DFT results

DFT (r2SCAN) predicts that CdAg$_{2}$Mg in No. 225 has a compression modulus of 81 GPa.
DFT (r2SCAN) predicts that rock-salt SnS has a compression modulus of 59 GPa. When SnS (alpha) is measured, the bulk modulus is 36.6 GPa.
DFT (PBE) predicts that K2TaSbO6 in Fm-3m has a compression modulus of 154 GPa.
DFT (PBE) gives ZnSiSe$_{3}$ in No. 161 (in the unit cell of ZnSiS$_{3}$) a compression modulus of 149 GPa.
DFT (PBEsol) gives cubic perovskite CaCsF$_{3}$ in No. 221 a compression modulus of 54 GPa. Experiment gives it a bulk modulus of 50.9 GPa (from measured elastic constants).
MACE-MPA-0 (machine-learned potential) gives B1 BiLa (in the unit cell of LaSb) a compression modulus of 54 GPa. As measured, BiLa (rock salt (B1), Fm-3m) has a bulk modulus of 52 GPa (powder, high-pressure synchrotron XRD).
rigid-ion Morse (force field) gives MgGeO$_{3}$ ilmenite a compression modulus of 188 GPa. When it is measured, the bulk modulus is 195 GPa (ilmenite, diamond-anvil powder XRD).
SevenNet-l3i5 (machine-learned potential) predicts that Nb$_{5}$P$_{6}$ in No. 193 has a compression modulus of 107 GPa.
GFN1-xTB (tight binding) gives Ga$_{4}$InP$_{5}$ in No. 82 a compression modulus of 72 GPa.
EAM (force field) predicts that Co$_{7}$Mo$_{3}$Ti$_{3}$ in No. 160 has a compression modulus of 163 GPa.
PET-OMat-S (machine-learned potential) predicts that Co$_{8}$PtFe$_{2}$Mn in No. 25 has a compression modulus of 141 GPa.
DFT (r2SCAN) gives ZnCu$_{2}$SiSe$_{4}$ in No. 82 a compression modulus of 71 GPa.
DFT (PBE) gives Cu$_{6}$PtNi in No. 225 a compression modulus of 162 GPa.
DFT (PBEsol) gives GeSi3 in P-4m2 a compression modulus of 83 GPa.
SevenNet-l3i5 (machine-learned potential) predicts that Pd$_{6}$MoZr in No. 25 has a compression modulus of 177 GPa.
MACE-MPA-0 (machine-learned potential) predicts that SnFe$_{3}$ in No. 225 has a compression modulus of 161 GPa.